Crystal  Symmetry  System  Method  Remark  Result  experiment
Zr3TiSi4  Pm  -2% uniaxial strain along [010]  LDA  -  electronic density of states near the Fermi level (within about 0.2 eV) 0.301 states/eV per atom  -
alpha-AlF3  R-3c  -  PET-OMat-S (machine-learned potential)  -  mean atomic volume 11.6 Å³/atom  volume = 10.90 Å³/atom (diffraction)
Sr₂ZrSnO₆  #83  +1% (110) biaxial strain  GGA-PBEsol  -  mean atomic volume 13.7 Å³/atom  -
RuAl  #166  -  LDA  -  crystal density 7.881 g/cm3; average nearest-neighbor distance ⟨dNN⟩ 2.542 Å; a 2.827 Å; c-axis lattice parameter 11.70 Å; shortest interatomic distance involving Ru 2.542 Å  RuAl (CsCl type (B2), Pm-3m): density = 7.87 g/cm³ (theoretical density)
Y₂In₃GaP₆  #25  at 4 gigapascals  GGA-PBEsol  -  a 3.834 Å; length of lattice vector b 5.406 Å; c-axis lattice parameter 11.38 Å; crystal density 5.475 g/cm3; average nearest-neighbor distance ⟨dNN⟩ 2.659 Å; average distance from the P site to its 6 nearest neighbors 2.708 Å  -
Pt₃Fe₃Co₂  #115  -  PET-OMat-S (machine-learned potential)  -  compression modulus 138 GPa  -
BeCdNCl  #156  -  HSE06@PBE  -  calculated band gap 1.51 eV  -
LiScO2  P41212  -  GGA-PBEsol  -  crystal density 2.723 g/cm3; average nearest-neighbor distance ⟨dNN⟩ 1.959 Å; a 5.575 Å; c-axis lattice parameter 6.584 Å; average distance from the Sc site to its 4 nearest neighbors 1.976 Å  -
LaMg  Pm-3m  on the lattice of LaZn  MS2  -  electronic density of states near the Fermi level (within about 0.2 eV) 0.857 states/eV per atom; mean Fermi velocity ⟨vF⟩ 4.627 10⁵ m/s  -
AlAs  #194  -  GGA-PBEsol  -  electronic density of states near the Fermi level (within about 0.2 eV) 0.258 states/eV per atom; mean Fermi velocity ⟨vF⟩ 4.603 10⁵ m/s  -
AlIn3P4  P-43m  -  GGA-PBEsol  -  lowest ω_opt(Γ) (< 0 if imaginary) 64.10 cm^-1; extraordinary minus ordinary refractive index 0.000  -
NaBaGaF6  P312  -  GGA-PBEsol  doubtful: it includes the strain energy of another functional's geometry  E_f -3.12 eV per atom  -